1. rhombohedral ZrSn3Te8 (R-3m, No. 166): HSE06+D3(BJ) atomic volume 29.7 Å³/atom
2. L12 Fe3Pt, (111) plane strained biaxially by +3%: HSE06 atomic volume 13.6 Å³/atom [experiment: unstrained Fe3Pt (Pm-3m): volume = 14.49 Å³/atom (diffraction)]
3. hexagonal PbZnSSe (P63mc, No. 186), at a pressure of 1 GPa: SCAN+rVV10 atomic volume 24.6 Å³/atom
4. rhombohedral Cu5Ge (R32, No. 155), (0001) plane strained biaxially by +1.6%: HSE06 atomic volume 12.7 Å³/atom
5. cubic PdCu4Sb (F-43m, No. 216): r²SCAN+SOC atomic volume 13.8 Å³/atom
6. L12 TiPt3 (Pm-3m, No. 221), at a pressure of 12 GPa: PBEsol atomic volume 14.2 Å³/atom [experiment: TiPt3 (Pm-3m) at ambient pressure: volume = 14.80 Å³/atom (diffraction)]
7. Sn2S3Se (Ima2), -1% biaxial strain in the (001) plane: PBEsol atomic volume 23.6 Å³/atom
8. MgBe2P2 (P-3m1): PBEsol atomic volume 14.1 Å³/atom
9. tetragonal KAgC2 (P4/mmm, No. 123), (110) plane strained biaxially by -1.5%: PET-OMat-S (machine-learned potential) atomic volume 24.5 Å³/atom
10. MgSnO3 (C2/m): rigid-ion Morse (force field) atomic volume 12.0 Å³/atom
11. Rh2PtAl (P4/mmm): r²SCAN+SOC atomic volume 14.0 Å³/atom
12. trigonal SrYAu2Ga2 (P-3m1, No. 164): PBEsol atomic volume 22.2 Å³/atom
13. cubic Sc3PtO (Pm-3m, No. 221): SCAN atomic volume 15.9 Å³/atom
14. hexagonal BaAg2 (P6/mmm, No. 191): SOGGA atomic volume 27.8 Å³/atom [experiment: BaAg2 (Imma): volume = 27.99 Å³/atom (293 K, diffraction)]
15. orthorhombic Y2RhAgAl4 (Amm2, No. 38): MS0 atomic volume 19.1 Å³/atom
16. fluorite calcium fluoride: WC atomic volume 13.3 Å³/atom [experiment: volume = 13.50 Å³/atom (100 K, diffraction)]